With HSE06, we obtain for S1 Se1 Sn2 (space group R3m) a calculated maximum gap around the Fermi energy of 0.527 eV and a calculated energy of the lowest unoccupied state relative to the highest occupied state of 0.527 eV.
With LDA, we obtain for wolframite-type scandium niobate a calculated maximum gap around the Fermi energy of 3.573 eV and a calculated energy of the lowest unoccupied state relative to the highest occupied state of 3.573 eV. Experiment gives it an optical gap of 4.8 eV (from a fit with excitons, not a Tauc plot, at room temperature, by diffuse reflectance, on a powder).
With HSE06, we obtain for La1 O8 Si2 Ta1 (space group I-4) a calculated maximum gap around the Fermi energy of 4.750 eV and a calculated energy of the lowest unoccupied state relative to the highest occupied state of 4.750 eV.
With rVV10, we obtain for an aluminum-for-platinum substitution (AlPt) in Br2 I2 Pt1 (space group C2/m) (1 in every 5 substituted) a calculated maximum gap around the Fermi energy of 0.370 eV and a calculated energy of the lowest unoccupied state relative to the highest occupied state of 0.000 eV.
Calculations on a bismuth-for-tin substitution (BiSn) in Si4 Sn1 (space group C2/m) (16.7% Bi-doped) with r²SCAN yield a calculated maximum gap around the Fermi energy of 0.410 eV and a calculated energy of the lowest unoccupied state relative to the highest occupied state of 0.000 eV.
Calculations on a rhenium-for-gallium substitution (ReGa) in Ga2 S2 Te1 (space group I4_1md) (1 in every 16 substituted) with HSEsol yield a calculated maximum gap around the Fermi energy of 1.414 eV and a calculated energy of the lowest unoccupied state relative to the highest occupied state of 1.414 eV.
With HSE06, we obtain for MgHg3S3Se (space group R3m) a calculated maximum gap around the Fermi energy of 0.490 eV and a calculated energy of the lowest unoccupied state relative to the highest occupied state of 0.490 eV.
With DD-r²SCANH, we obtain for substitutional zinc on the boron site in K2LiBO3 (space group C2) (1-in-4 replacement) (remark: doubtful) a calculated maximum gap around the Fermi energy of 3.563 eV.
With DD-RSH-CAM, we obtain for a neutral O vacancy (4-fold site) in Sr2HfPtO6 (space group C2/m) (30-atom cell) a calculated maximum gap around the Fermi energy of 4.195 eV and a calculated energy of the lowest unoccupied state relative to the highest occupied state of 4.195 eV.
Calculations on a barium-for-calcium substitution (BaCa) in Bi2 Ca1 O6 (space group P-31m) (1 in every 6 substituted) with r²SCAN+rVV10 yield a calculated maximum gap around the Fermi energy of 1.588 eV and a calculated energy of the lowest unoccupied state relative to the highest occupied state of 1.588 eV.
Calculations on Ge substituting for Ga in Mg2GaPN4 (space group Pmn21) (1 in 4) with HSE06 yield a calculated maximum gap around the Fermi energy of 1.818 eV, a calculated energy of the lowest unoccupied state relative to the highest occupied state of 0.938 eV, a net spin magnetic moment per cell of 1 Bohr magnetons and a maximum local spin moment of 0.157 Bohr magnetons.
With DD-PBE0, we obtain for a neutral Hg vacancy in CdHgZn2S4 (space group I-4) (32-atom cell) (remark: doubtful: the moment doesn't fit the electron count, so bands are partly filled on this k-mesh) a calculated maximum gap around the Fermi energy of 1.393 eV, a calculated energy of the lowest unoccupied state relative to the highest occupied state of 0.000 eV, a net spin magnetic moment per cell of 1.747 Bohr magnetons and a maximum local spin moment of 0.248 Bohr magnetons.